formula & space group & system & functional & atomic volume [Å3/atom] & observed \\
\hline
hexagonal MoP & P6$_{3}$/mmc & - & DFT-r2SCAN & 14 & MoP (P-6m2): volume = 14.35 Å³/atom (diffraction) \\
monoclinic Sn$_{2}$S$_{3}$Se & Cm & at 1.5 GPa & PBE+D3(BJ) & 22 & - \\
Pt4AgCuIn2 & P4/mmm & -3% uniaxial strain along [110] & DFT (LDA) & 15 & - \\
hexagonal MoGeC$_{2}$ & P6$_{3}$mc & at 6 GPa & PET-OMAD-S (machine-learned potential) & 12 & - \\
In3GaTe2Se2 & F222 & +1.5% biaxial strain in the (010) plane & DFT-PBE & 31 & - \\
rhombohedral CdAg$_{4}$Sb$_{2}$ & R-3m & - & PET-MAD-S 1.6 (machine-learned potential) & 22 & - \\
hexagonal BiPd & P6$_{3}$/mmc & - & DFT-PBE & 23 & volume = 22.04 Å³/atom (diffraction) \\
trigonal TiNb$_{3}$Cu$_{6}$Al$_{2}$ & P-3m1 & - & PET-OMat-S (machine-learned potential) & 14 & - \\
C15 HfV$_{2}$ & Fd-3m & - & PET-OMat-S (machine-learned potential) & 16 & volume = 16.97 Å³/atom (diffraction) \\
orthorhombic Na$_{2}$PtO$_{3}$ & Fddd & -3% biaxial strain in the (001) plane & DFT-PBE & 11 & unstrained Na2PtO3 (Fddd): volume = 11.17 Å³/atom (diffraction) \\
cubic ZnTe & F-43m & +2.4% biaxial strain in the (001) plane & DFT-r2SCAN & 29 & unstrained ZnTe (F-43m): volume = 28.22 Å³/atom (diffraction) \\
rhombohedral Cd$_{2}$AsI & R-3m & - & MACE-MPA-0 (machine-learned potential) & 28 & - \\